Simulation summary

Task: estimate the PBEsol result for MnS (space group No. 166) (+3% isotropic strain within the (10$\bar{1}$0) plane).
Answer: lattice strain Δd/d$_0$ of the (10$\bar{1}$0) planes -2.189 %

Task: estimate the PBEsol result for FeNdLaO$_4$ (space group No. 107) (remark: doubtful).
Answer: DOS within ~0.2 eV of E$_F$ 1.204 states/eV per atom and near-E$_F$ spin polarization 50.98 %

Task: estimate the LDA (VWN) result for L12 MnNi3 (space group Pm-3m) (remark: doubtful).
Answer: ⟨v$_F$⟩ 2.041 10⁵ m/s

Task: estimate the revPBE result for a freestanding sheet of Al$_2$SeS (biaxial strain ε$_∥$ = +3%).
Answer: lowest ω$_{opt}$(Γ) (< 0 if imaginary) 73.97 1/cm

Q: What does PBE give for Al$_2$GaInSe$_6$ (space group No. 164)?
A: The DOS within ~0.2 eV of E$_F$ is 0.351 states/eV per atom.

Q: What does PET-MAD-S 1.6 (machine-learned potential) give for Ta$_2$N$_2$PCl (space group No. 7)?
A: The lowest ω$_{opt}$(Γ) (< 0 if imaginary) is 85.00 1/cm.

Q: What does PET-OMat-S (machine-learned potential) give for AlScYN$_3$ (space group No. 156)?
A: The V/N is 11.5 Å3/atom.

Task: estimate the PBEsol result for Zn4Te3S (space group P-43m) (-1.6% biaxial strain in the (001) plane) (remark: doubtful).
Answer: electron band mass 0.11 m_e

Task: estimate the PBEsol result for Ge$_3$N$_4$ (space group No. 220) (+1.5% isotropic strain within the (111) plane).
Answer: electron band mass 0.20 m_e

Task: estimate the PBE result for Al$_2$CuRu (space group No. 123) (remark: without LO-TO splitting).
Answer: highest phonon wavenumber at q = 0 (without LO–TO splitting) 396 1/cm

Q: What does MACE-MPA-0 (machine-learned potential) give for Ag2HgTiO4 (space group P-3m1) (remark: without LO-TO splitting)?
A: The highest phonon wavenumber at q = 0 (without LO–TO splitting) is 530 1/cm.

Task: estimate the PET-OMAD-S (machine-learned potential) result for CoVSi (space group No. 62) (-0.5% isotropic strain within the (001) plane).
Answer: V/N 11.6 Å3/atom
In experiments on unstrained CoVSi (Pnma), the volume is 12.23 Å³/atom (293 K, diffraction).

Task: estimate the PBE result for Cu3N (space group P6322) (on the lattice of Ni3N).
Answer: average nearest-neighbor distance ⟨d$_{NN}$⟩ 1.930 angstrom and average Cu-site bond length (2 nearest neighbors) 1.930 angstrom

Q: What does PET-OMAD-S (machine-learned potential) give for TiNbSnSrO$_6$ (space group No. 216) (+0.75% isotropic strain within the (001) plane)?
A: The V/N is 12.6 Å3/atom.

Task: estimate the PBE result for BN (space group No. 216) (under uniaxial strain of +1.2% in the [110] direction).
Answer: static dielectric constant ε$_0$ 7.0
In the lab, unstrained BN (zincblende, F-43m) shows a static permittivity of 7.1.

Q: What does WC give for a freestanding sheet of ZrSeTe (uniaxially strained in-plane by +1%, normal to a shortest lattice vector)?
A: The DOS within ~0.2 eV of E$_F$ is 0.260 states/eV per atom.